Simulation summary

[HSE] HfVO4 in P2/c, temperature: 300 (remark: without scattering by spins): lattice thermal conductivity along the most conductive direction at 300 K from the Boltzmann transport equation with HSE06 = 10.01 W/(m K), isotopically pure mean κL at 300 K (HSE06, BTE) = 8.44 W/(m K), BTE-calculated a-axis lattice thermal conductivity κL at T = 300 K at the HSE06 level = 9.22 W/(m K), κL along b at 300 K (BTE, HSE06) = 6.20 W/(m K), c-axis lattice thermal conductivity at 300 K from the Boltzmann transport equation with HSE06 = 9.75 W/(m K)
[r²SCAN+rVV10] BiIn₂Sb in I-42d, No. 122 (remark: only rough, in a semimetal): ratio of the second-largest to the largest principal plasma energy = 0.98
[r²SCAN] (110) beta-GaLiO₂ surface: surface formation energy = 1.40 J/m2
[r²SCAN] Ag₂GeS₂Se in Cmc2₁, No. 36: mass density = 5.07 g/cc, E_compound − E_competing phases = 9 meV atom⁻¹, atomization energy per atom = 3.29 eV atom⁻¹
[evGW0] GaN₅Sr₆ in P6₃/mcm, No. 193: calculated energy gap = 1.35 eV
[r²SCAN, harmonic] F₇Li₃Zn₂ in Cmc2₁, No. 36: r2SCAN-calculated lowest optical vibrational frequency at Γ (minus sign for imaginary modes) = -41 cm⁻¹, highest Γ-point phonon frequency without LO-TO splitting (r2SCAN) = 551 cm⁻¹, ω_min at cell-doubling q-points (r2SCAN, negative if imaginary) = 36 cm⁻¹, largest imaginary phonon frequency (r2SCAN, given as negative, 0 if none) = -41 cm⁻¹, maximum phonon wavenumber at the r2SCAN level = 586 cm⁻¹
[r²SCAN+rVV10] (0001) Bi₂K₄Zn surface in R-3m, No. 166: IP = 2.75 eV
[Boltzmann equation in the hybrid HSE06, with Sr's mass set to 24.3] Mg₂N₂Sr in P-3m1, No. 164, temperature: 300, mass of: Sr, mass: 24.3: direction-averaged lattice thermal conductivity κ_lat at 300 K from the HSE06 phonon BTE with one element's atomic mass altered = 14.05 W/(m K), phonon thermal conductivity κph in the best heat-conducting direction at 300 K from HSE06 Boltzmann transport, with the mass of one atomic species altered = 15.01 W/(m K), HSE06 Boltzmann-transport lattice thermal conductivity κl along the poorest-conducting direction at 300 K after mass substitution on one element = 12.15 W/(m K), HSE06 BTE anisotropy factor of κ_lat (max/min over directions) at T = 300 K with the mass of one atomic species changed = 1.24, directionally averaged lattice thermal conductivity of the isotopically pure crystal at 300 K from the Boltzmann transport equation using HSE06, with an altered atomic mass for one element = 14.33 W/(m K), mean relative phonon linewidth at 300 K (BTE, HSE06, one element's mass changed) = 1.65 %
[r²SCAN] (010) Lu₂O₆W surface in P2₁2₁2₁, No. 19: IP = 7.18 eV
[r²SCAN+rVV10] N2S3O in P212121: enthalpy of formation = 0.12 eV atom⁻¹
[HSE] Sr2ZnSbP in P-6m2: calculated energy gap = 0.00 eV
[r²SCAN] KO₃Pd₂ in R-3m, No. 166: average volume per atom = 16.6 Å3/atom [lab value: volume 16.66 Å³/atom (293 K, diffraction)]
[r²SCANh] AsSe2 in C2: average volume per atom = 29.2 Å3/atom
[r²SCAN] KPt2Se3 in R-3m: net magnetization = 0.00 μB/atom
[r²SCAN] AlHf₄N₃ in P6₃/mmc, No. 194: hyperbolic bandwidth = 0.00 eV, metric chroma (C*) = 5, CIE L* = 84, color coordinate a* = -4, CIELAB b* = 3, minimum plasma energy over polarizations = 2.91 eV
[HSE] Bi₃O₆Y in Ia-3, No. 206: calculated energy gap = 3.57 eV